Computed values

When a N substitutional on S (NS) (3-fold site) in Hf5S8 in R-3m, #166 (1/16 substitution) is calculated with DFT (r2SCAN), the length of lattice vector a is 7.127 Å, the c-axis lattice parameter is 17.82 Å, the average distance from the dopant site to its 3 nearest neighbors is 2.053 Å and the atomic volume change ΔΩ/Ω_0 is -0.689 %. When the (001) surface of SrSnF6 in Fm-3m (4.4 Å film) is calculated with DFT (PBEsol), the computed band-gap energy is 5.5 eV. When Ru3Co (10-10) in P63/mmc, #194 (film thickness 4.6 Å) is calculated with DFT (r2SCAN) (remark: doubtful: it includes the strain energy of another functional's geometry), the surface energy γ is 2.9 J/m2. We ran PET-MAD-S 1.6 (machine-learned potential) on a neutral vacant Cu site (VCu) (site 3 of 3) in Cu3Zn in C2/m, #12 (32-atom simulation cell, Zn-rich chemical potentials) and found that its E_form is 0.9 eV. We ran DFT (PBEsol) on a Ba substitutional on K (BaK) (next to 3 Bi and 6 K) in RbK2Bi in P-6m2, #187 (1/12 substitution) (remark: doubtful: the moment doesn't fit the electron count, so bands are partly filled on this k-mesh) and found that its total spin moment m_s of the cell is 0.750 μB and its largest atomic spin magnetic moment is 0.105 μB. We ran PET-MAD-S 1.6 (machine-learned potential) on CsLiZrF6 (11-20) in P312, #149 (film thickness 8.2 Å) and found that its surface energy γ is 0.6 J/m2. When the (110) surface of zircon-type ScVO4 in I41/amd (12.0 Å film) is calculated with DFT (r2SCAN), the electron affinity (EA) is 5.2 eV. When RuPd2NiGe2 in P42/nmc is calculated with PET-OMat-S (machine-learned potential), the C44 is 27.04 GPa, the isotropic Poisson ratio (VRH) is 0.389, the speed of sound (longitudinal, polycrystalline) is 4.606 km s⁻¹, the polycrystalline transverse sound velocity is 1.960 km s⁻¹ and the elastic Debye temperature θ_D is 269.1 K. When orthorhombic LuFeO3 (100) (film thickness 5.5 Å) is calculated with r²SCAN+rVV10, the valence band maximum below the vacuum level is 4.7 eV. When the (001) surface of Ti8Al in I4/mmm (7.9 Å film) is calculated with hybrid DFT (HSE06), the near-Fermi-level density of states (DOS, window half-width ≈ 0.2 eV) is 0.720 states/eV per atom. We ran DFT (PBEsol) on neutral Cl on the Te site (ClTe) in a sheet of RhTeCl (supercell size: 36 atoms) (remark: doubtful) and found that its WF is 4.4 eV. We ran hybrid DFT (HSE06) on BaSr2Mg3O6 in C2, #5 and found that its computed band-gap energy is 4.6 eV. When an Ir substitutional on Co (IrCo) in UCoGa5 in P4/mmm, #123 (1/4 substitution) is calculated with HSEsol, the near-Fermi-level density of states (DOS, window half-width ≈ 0.4 eV) is 0.383 states/eV per atom. We ran r²SCAN+SOC on BaAgCuSeS in C2/m, #12 and found that its directional harmonic mean hole mass ⟨1/m_h*⟩⁻¹ is 0.662 m₀. When a Zr substitutional on Sc (ZrSc) (site 1 of 3) in ScAlN2 in P4mm, #99 (1/12 substitution) is calculated with r²SCAN+D3(BJ)-ATM, the substitution energy is 0.9 eV. We ran PET-OMat-S (machine-learned potential) on LaYZn4Ga4 in Cmmm, #65 and found that its B_0 is 72 GPa. We ran DFT (PBEsol) on Ca2Nb2O7 in C2/m, #12 (remark: without LO-TO splitting) and found that its highest Γ-point phonon frequency is 865 cm-1. We ran DFT (r2SCAN) on an Au substitutional on Co (AuCo) in B2 CoSi (x_Au = 3.7%) and found that its length of lattice vector a is 2.782 Å, its average distance from the dopant site to its 8 nearest neighbors is 2.532 Å and its atomic volume change ΔΩ/Ω_0 is 2.047 %. In the lab, undoped MgGeO3 (Pbca) shows an optical gap of 5.68 eV (polycrystal, 295 K, diffuse reflectance). We ran DFT (PBEsol) on a Pt substitutional on Mg (PtMg) in MgGeO3 ilmenite (1/8 substitution) (remark: doubtful) and found that its computed maximum bandgap in the neighbourhood of the Fermi energy is 1.129 eV. When CoNiCu2 (11-20) in R3m, #160 (film thickness 5.0 Å) is calculated with DFT (LDA), the near-Fermi-level density of states (DOS, window half-width ≈ 0.2 eV) is 1.041 states/eV per atom, the degree of spin polarisation around E_F is -62.45 % and the largest atomic spin magnetic moment is 1.808 μB. When a (0001) film of MoRu2 (~13 Å thick) is calculated with hybrid DFT (HSE06), the near-Fermi-level density of states (DOS, window half-width ≈ 0.2 eV) is 0.753 states/eV per atom. When ScNb2Rh9 in P4/mmm, #123 is calculated with MACE-MPA-0 (machine-learned potential), the E_form is -0.6 eV/atom. When AgSnSb (110) in F-43m, #216 (film thickness 7.1 Å) is calculated with DFT (r2SCAN), the valence band maximum below the vacuum level is 4.4 eV. We ran SevenNet-0 (machine-learned potential) on Ga3Fe5N in I4mm and found that its cell volume per atom is 12 Å³/atom.